Task: estimate the DFT (PBE) result for GaAlO3 in R-3.
Answer: computed smallest direct gap 4.288 eV
Measurements on GaAlO3 (alloy, R-3c) find a band gap of 6.45 eV (film, XPS energy-loss onset).

Task: estimate the DFT (PBE) result for galena (PbS).
Answer: computed smallest direct gap 0.409 eV
When it is measured, the smallest direct gap is 0.41 eV (rocksalt, 300 K, direct).

Task: estimate the HSE06@PBE result for PbMgSeTe in R3m.
Answer: computed smallest direct gap 1.377 eV

Q: What does HSE06 hybrid DFT give for Pb<sub>3</sub>S<sub>2</sub>Se in P-3m1, #164 (-2% isotropic strain within the (0001) plane)?
A: The computed smallest direct gap is 0.636 eV.

Task: estimate the DFT (PBE) result for HfZr<sub>2</sub>TiO<sub>8</sub> in I-42m, #121.
Answer: computed smallest direct gap 3.579 eV

Task: estimate the HSE06+D3(BJ) result for ilmenite MgSnO<sub>3</sub>.
Answer: computed smallest direct gap 4.639 eV

Task: estimate the WC result for GaAl<sub>2</sub>Sb<sub>3</sub> in P3m1, #156.
Answer: computed smallest direct gap 0.448 eV

Q: What does HSE06 hybrid DFT give for GeSe<sub>2</sub> in I-42d, #122 (+1.5% uniaxial deformation along [001])?
A: The computed smallest direct gap is 2.576 eV.
When unstrained GeSe2 (P21/c) is measured, the band gap is 2.5 eV (crystalline).

Q: What does GLLB-SC give for BiAlO<sub>3</sub> in R3m, #160 (ε<sub>biax</sub> = +1.5% in the (0001) plane, all other strains zero)?
A: The computed smallest direct gap is 5.166 eV.

Task: estimate the rev-vdW-DF2 result for famatinite Ga<sub>3</sub>AlAs<sub>4</sub> (+1% uniaxial deformation along [100]).
Answer: computed smallest direct gap 0.609 eV
When Ga0.75Al0.25As (alloy, F-43m) is measured, the band gap is 1.81 eV (film, 300 K, direct, reflectivity).

Task: estimate the GW (G0W0 from PBE) result for ZrO2 in Pca21 (-1% biaxial strain in the (001) plane).
Answer: computed smallest direct gap 5.447 eV
Experiment gives unstrained ZrO2 (monoclinic, P21/c) a smallest direct gap of 5.3 eV (electron energy loss spectroscopy).

Task: estimate the r²SCAN+rVV10 result for SnPtS<sub>4</sub> in P2/m, #10.
Answer: computed smallest direct gap 1.296 eV

Task: estimate the DFT (PBE) result for Zn<sub>4</sub>SnS<sub>6</sub> in Cc, #9.
Answer: computed smallest direct gap 1.290 eV

Task: estimate the r²SCAN+rVV10 result for rutile FeF2 in P42/mnm (+1.12% shear strain between [110] and [001]).
Answer: computed smallest direct gap 1.261 eV

Task: estimate the HSEsol result for SnGe<sub>3</sub>O<sub>8</sub> in C2/m, #12.
Answer: computed smallest direct gap 2.621 eV

Q: What does PBEsol+D3 give for zinc-blende AlP in F-43m, #216 (-1.5% uniaxial deformation along [001])?
A: The computed smallest direct gap is 3.161 eV.
Measurements on unstrained AlP (zincblende, F-43m) find a smallest direct gap of 3.63 eV (4 K, optical).